When MgSiP2 (I-42d) is measured, the volume is 20.65 Å³/atom (diffraction). At the HSE06 hybrid DFT level, chalcopyrite MgSiP₂ shows a volume of 20.8 Å³ per atom.
At the r2SCAN+rVV10 level, Cu₃WSe₅ in #147 shows a volume of 20.6 Å³ per atom.
At the r2SCAN+rVV10 level, HgBe₄Se₅ in #4 shows a volume of 18.9 Å³ per atom.
According to r2SCAN meta-GGA, melilite-type Sr₂MgGe₂O₇ has a volume of 14.8 Å³ per atom.
According to r2SCAN+U, CeTm₂O₄ in #166 has a volume of 13.7 Å³ per atom.
At the r2SCAN+U level, NaCrF6 in R-3 shows a volume of 13.6 Å³ per atom.
At the DFT (PBEsol) level, eta-carbide Mo₃Mn₃C shows a volume of 11.8 Å³ per atom.
At the r2SCAN+rVV10 level, MoPNSe₃ in #38 shows a volume of 21.6 Å³ per atom.
At the r2SCAN meta-GGA level, CrNiC in #12 shows a volume of 9.4 Å³ per atom.
According to r2SCAN meta-GGA, Cs₂NiAs₂ in #63 has a volume of 32.4 Å³ per atom.
At the r2SCAN+rVV10 level, CoGaSe3 in P21 shows a volume of 22.3 Å³ per atom.
At the r2SCANh level, MoAgAsS in #160 shows a volume of 18.0 Å³ per atom.
At the r2SCAN meta-GGA level, Co₄Pt₅Sb in #83 shows a volume of 14.4 Å³ per atom.
According to r2SCAN+rVV10, Sc₂SbTe₃ in #156 has a volume of 29.6 Å³ per atom.
According to r2SCAN meta-GGA, Mn₃Fe₂Pt₃ in #166 has a volume of 14.4 Å³ per atom.
According to DFT (PBEsol), ScTi₉Te₁₂ in #12 has a volume of 22.9 Å³ per atom.
According to r2SCAN meta-GGA, CoNi₈Si₂ in #71 has a volume of 10.8 Å³ per atom.
According to r2SCAN+rVV10, ZnSn₂SiO₅ in #14 has a volume of 14.4 Å³ per atom.
At the r2SCAN+rVV10 level, BiTeS4 in P-1 shows a volume of 29.2 Å³ per atom.
At the r2SCAN meta-GGA level, TaPt₂B in #164 shows a volume of 13.3 Å³ per atom.
At the r2SCAN meta-GGA level, NbFeBe₄ in #216 shows a volume of 9.9 Å³ per atom.
Experimentally, CuAsS (Pnma) has a volume of 19.35 Å³/atom (298 K, diffraction). At the r2SCAN meta-GGA level, CuAsS in #44 shows a volume of 19.3 Å³ per atom.
According to r2SCAN+rVV10, Ag2CuPO4 in P21/c has a volume of 12.8 Å³ per atom.
According to r2SCAN+rVV10, Mg₃Te₂S in #131 has a volume of 36.2 Å³ per atom.